compound, space group, case, theory, calculated electronic band gap [eV], experiment
NiCo2Si6, P-3m1, "(11-20) surface, d_slab = 7.5 Å", BLYP, 0.00, -
zirconium carbosulfide MAX phase, P63/mmc, -, PBE, 0.00, "band gap = 0 eV (211 MAX phase, hexagonal, metallic, no gap)"
rock salt strontium selenide, Fm-3m, -, HSE06@PBE, 3.18, "optical gap = 3.73 eV (NaCl type, 300 K, absorption edge)"
AlSc4N5, I4/m, "(100) surface, d_slab = 10.4 Å", PBEsol, 0.50, -
copper indium diselenide, R3m, "(11-20) surface, d_slab = 4.1 Å", r2SCAN, 1.53, "bulk CuInSe2 (chalcopyrite, I-42d): band gap = 1.02 eV"
sodium tantalate, R-3, -, HSE06, 6.31, "NaTaO3 (perovskite, Pnma): band gap = 4.0 eV (powder, diffuse reflectance)"
Si5C2Ge3, Cm, -, LDA, 0.00, -
α-tungsten, -, -, TPSS, 0.00, "band gap = 0 eV (a metal, no gap)"
GeTiO3, R-3, "sheet, 1 layer", HSE06, 2.88, -
1T-titanium diselenide, -, "sheet, 2L", optB88-vdW, 0.00, "TiSe2 (normal phase, 3 trilayers, P-3m1): band gap = 0.04 eV (few layers, film, 3 layers, 300 K, ARPES lineshape fitting)"
Hg3ZnSeSTe2, Cm, -, PBEsol, 0.00, -
lanthanum lutetium oxide, Pnma, "(100) surface, d_slab = 11.8 Å", PBE, 3.14, "bulk LaLuO3 (perovskite, Pnma): optical gap = 5.6 eV"
Al3InAs4, P-43m, -, HSE03, 1.78, -
Na3SbS4, I-43m, "(001) surface, 17.8 Å film", LAK, 2.75, -
t-tellurium, -, "(0001) surface, d_slab = 15.9 Å", HSEsol, 0.00, bulk Te (P3121): band gap = 0.33 eV (298 K)
hcp hafnium, -, "(11-20) surface, d_slab = 8.0 Å", r2SCAN, 0.00, "bulk Hf (hcp, P63/mmc): band gap = 0 eV (a metal, no gap)"
Ti2MnBe, Fm-3m, -, LDA, 0.00, -
Mo2S3Se, C2/m, "sheet, 1-layer-thick film", PBE+D3(BJ), 1.70, "Mo2S3Se (alloy, P63/mmc): optical gap = 1.79 eV (1 layer, photoluminescence)"
MoPBr, P63mc, -, PBE+D3(BJ), 0.00, -
ScZn3, P63/mmc, "(0001) surface, 8.6 Å film", PBEsol, 0.00, -
TiWRu2, P4/mmm, "(110) surface, d_slab = 8.4 Å", PBEsol, 0.00, -
InGaAlP3, Imm2, "(010) surface, d_slab = 7.9 Å", HSE06@PBE, 1.92, -
MgZn2Se3, Imm2, "(010) surface, d_slab = 12.2 Å", PBEsol, 1.96, -
CdZnSeTe, P3m1, "(11-20) surface, d_slab = 4.3 Å", PBEsol, 2.44, -
4H-silicon carbide, P63mc, "(10-10) surface, hydrogen-terminated film, 5.3 Å thick", r2SCAN, 3.58, "bulk SiC (4H, P63mc): band gap = 3.25 eV (indirect)"
SnPtS4, P2/m, -, GLLB-SC, 1.12, -
2H-aluminum nitride, -, "(10-10) surface, d_slab = 8.1 Å", HSE06@PBE, 3.83, "bulk AlN (hexagonal, P63mc): band gap = 6.28 eV (0 K)"
WMo2S6, Cm, "sheet, 1-layer-thick film", HSE06, 2.20, -
B4C2SeS, -, sheet, HSE06@PBE, 1.82, -
Cu2InAl3, Fmm2, -, PW91, 0.00, -
MoSi2-type Hf2Cu, I4/mmm, "(001) surface, 16.8 Å film", PBEsol, 0.00, -
cubic sodium sulfide, -, "(110) surface, d_slab = 7.0 Å", revPBE+D3, 2.11, -